Simulation summary

At the LAK level, Pb<sub>5</sub>CdS<sub>6</sub> (space group C2/m) (remark: doubtful) shows a m<sub>e</sub>* of 0.25 m₀.
At the PBE+D3(BJ) level, trigonal Te (space group P3121) (-1.5% biaxial strain in the (10-10) plane) shows a cell length c of 5.874 Å, a density ρ of 6.759 g/cm3, an average distance from each atom to its closest neighbor of 2.903 Å, a shortest Te nearest-neighbour distance of 2.901 Å, a longest Te bond length in the first coordination shell of 2.908 Å and a relative change in the (10-10) interplanar spacing of 1.876 %. Experimentally, unstrained Te (P3121) has a = 4.45, c = 5.91 Å (298 K). Experimentally, unstrained Te (γ-Se type, P3121) has a density of 6237 kg/m³, or 6.237 g/cm³.
According to PET-OMat-S (machine-learned potential), CoPd<sub>3</sub>Ge<sub>2</sub>Si<sub>2</sub> (space group Pm) (under 6 GPa pressure) has a V/N of 14.4 Å3/atom.
According to B3LYP, 3C-SiC (space group F-43m) has a theoretical energy gap of 3.01 eV. As measured, it has a band gap of 2.4 eV (3C, 300 K).
At the DFT-PBE level, YMn₂O₄ (space group C2/c, no. 15) (remark: not the ground state) shows a ΔE<sub>f</sub> of -2.20 eV per atom.
According to DFT-PBE, Co<sub>2</sub>AuNiAs<sub>2</sub> (space group P-62m) has a density ρ of 10.40 g/cm3, an average distance from each atom to its closest neighbor of 2.403 Å, a unit cell dimension a of 6.697 Å, a cell length c of 6.452 Å and an Au-site bond length averaged over the 4 nearest neighbours of 2.552 Å.
At the DFT-r2SCAN level, Sr<sub>2</sub>CoSbO<sub>6</sub> (space group C2/m) shows a net magnetic moment μ of 0.00 μ_B/atom.
At the DFT (LDA) level, ordered GaP<sub>0.5</sub>As<sub>0.5</sub> (space group P-4m2) (with the lattice vectors of In<sub>2</sub>PAs) (remark: doubtful) shows a C<sub>44</sub> of 36.67 GPa, a ν (Hill average) of 0.010, a longitudinal wave velocity of the polycrystalline aggregate of 4.142 km s⁻¹, a transverse sound velocity v<sub>t</sub> of the polycrystalline aggregate of 2.914 km s⁻¹ and an elastic-constant Debye temperature T<sub>D</sub> of 316.0 K.
At the DFT-r2SCAN level, wurtzite MgO (+1.6% uniaxial strain parallel to [0001]) shows a V/N of 11.9 Å3/atom. As measured, unstrained MgO (Fm-3m) has a volume of 9.35 Å³/atom (300 K, diffraction).
At the DFT-r2SCAN level, SbBN<sub>2</sub> (space group P-62m) shows an average DOS within approximately ±0.4 eV of the Fermi level of 0.350 states/eV per atom.
At the DFT-PBE level, Ga<sub>3</sub>P<sub>2</sub>As (space group Cc) (ε<sub>biax</sub> = -2% in the (001) plane) shows a direction-averaged hole mass m<sub>h</sub> (harmonic mean) of 0.166 m₀, an E<sub>strained</sub> − E<sub>unstrained</sub> of 9.800 meV/atom and an average in-plane normal stress (+ tensile, − compressive) of -3.654 GPa.
According to DFT (LDA), Zr4CN3 (space group Cmmm) (-0.75% biaxial strain in the (001) plane) has a theoretical energy gap of 0.00 eV.
At the DFT-PBE level, ordered Ag<sub>3</sub>P<sub>0.5</sub>As<sub>0.5</sub> (space group P4/mmm) shows a ΔE<sub>f</sub> of 0.12 eV per atom.
According to DFT-PBE, wurtzite GaAs (space group P6<sub>3</sub>mc) has a Hill shear modulus of 38.81 GPa, a polycrystalline Young's modulus (Hill) of 96.24 GPa, a C<sub>11</sub> of 119.3 GPa, a C<sub>12</sub> of 39.82 GPa and a C<sub>13</sub> of 25.02 GPa. Measurements on GaAs (F-43m) find a Young's modulus of 119 GPa (single crystal). Measurements on GaAs (zincblende, F-43m) find a shear modulus of 48.8 GPa (isotropic polycrystal average).
At the DFT-PBEsol level, TaMo2CN2 (space group Cm) shows an average DOS within approximately ±0.2 eV of the Fermi level of 0.293 states/eV per atom.
At the B3LYP level, β-cristobalite-like CO<sub>2</sub> shows a theoretical smallest direct gap of 10.52 eV.
At the optB88-vdW level, delafossite AgInO2 (space group R-3m) shows a V/N of 15.4 Å3/atom. In experiments on it, the volume is 14.63 Å³/atom (diffraction).
At the SCAN level, WMoO6 (space group P4mm) (remark: doubtful) shows a m<sub>e</sub>* of 0.26 m₀.
At the PET-OMat-S (machine-learned potential) level, YTiO<sub>3</sub> (space group Pm-3m) shows a frequency of the lowest Γ-point optical mode (negative values denote imaginary frequencies) of -136.0 1/cm.
At the DFT-PBEsol level, Pd2AgAu (space group Fm-3m) shows a frequency of the lowest Γ-point optical mode (negative values denote imaginary frequencies) of 125.2 1/cm.
According to PET-OMAD-S+D3(BJ) (machine-learned potential), ordered In<sub>0.75</sub>Ga<sub>0.25</sub>Se (space group P3m1) has a frequency of the lowest Γ-point optical mode (negative values denote imaginary frequencies) of 14.71 1/cm.
At the GW (G₀W₀@PBE) level, Al2AsSb (space group Pmn21) (-4.5% uniaxial strain along [010], other dimensions held) shows a theoretical energy gap of 1.30 eV.
According to DFT-PBE, Sn (space group Imma) has an average DOS within approximately ±0.4 eV of the Fermi level of 0.515 states/eV per atom.
According to PBE+U, Hg<sub>2</sub>MnAlO<sub>5</sub> (space group Ima2) has a V/N of 12.7 Å3/atom.